Calculated properties

DFT (PBE) gives AlOF (aluminum fluoride oxide) in Pmmn, no. 59 a V/N of 11.6 Å³/atom.
HSE06 hybrid DFT predicts that AcSn₂Br₇ in P2₁/m, no. 11 has a calculated Eg of 2.93 eV.
DFT (PBE) predicts that LaIr₂B₂ in Fddd, no. 70 has an elastic shear modulus of 54 GPa and a Young modulus of 148 GPa.
r2SCAN meta-GGA predicts that NpCm2O5 in R-3m has an enthalpy of formation of -3.56 eV atom⁻¹.
HSE06 hybrid DFT gives LiBePO₄ (lithium beryllium phosphate) in Cc, no. 9 a calculated Eg of 8.03 eV.
r²SCAN+U gives NaGdW2O8 in I-4 (remark: the magnetic order is undecided) a highest magnetic moment on any atom of 6.90 μB, a saturation magnetisation μ_0M_s of 0.53 T and an energy advantage of parallel spin alignment over the best alternative arrangement of 0.0 meV per magnetic atom.
r²SCAN+rVV10 predicts that Fe(OH)Cl in C2/m, no. 12 has a crystallographic density Dx of 3.44 g/cm3, a formation energy with respect to competing phases of 16 meV per atom and a cohesive energy of the solid of 4.05 eV atom⁻¹.
r2SCAN meta-GGA gives LaNi₄Sn₂ in I4/mcm, no. 140 an enthalpy of formation of -0.40 eV atom⁻¹.
r²SCAN+U gives V₂O₃ (divanadium trioxide) in Ibca, no. 73 a V/N of 10.4 Å³/atom. When V2O3 (R-3c) is measured, the volume is 9.86 Å³/atom (diffraction).
r2SCAN meta-GGA gives Ra4SrUO8 in C2 a crystallographic density Dx of 7.97 g/cm3, a formation energy with respect to competing phases of 13 meV per atom and a cohesive energy of the solid of 5.62 eV atom⁻¹.
r2SCAN meta-GGA gives Cs₂NaLaAs₂ in P3m1, no. 156 a net spin moment of 0.00 μB/atom.
r2SCAN meta-GGA predicts that YMn₆Ge₆ in P6/mmm, no. 191 has a V/N of 14.6 Å³/atom.
r2SCAN meta-GGA predicts that Li3CaF5 in Cmcm has a crystallographic density Dx of 2.88 g/cm3, a formation energy with respect to competing phases of 41 meV per atom and a cohesive energy of the solid of 4.73 eV atom⁻¹.
an optimally tuned hybrid with spin-orbit coupling predicts that GaSbO₄ (gallium antimonate) in I4₁md, no. 109 has a calculated Eg of 3.61 eV.
G0W0 with the Bethe-Salpeter equation (from r²SCAN) gives KVO₃·H₂O in Pnma, no. 62 a calculated G0W0+BSE optical gap of 3.16 eV, an energy of the lowest-lying direct excitonic state at the G₀W₀+BSE level of 3.24 eV and a calculated exciton binding energy included in the optical gap of 2.46 eV.
the Bethe-Salpeter equation (on r²SCAN's bands, from HSE06's gap) predicts that vacancy-ordered double perovskite K2PdCl6 in Fm-3m (gap: HSE06) has a first optically allowed excitonic transition energy (using the HSE06 bandgap) of 1.93 eV.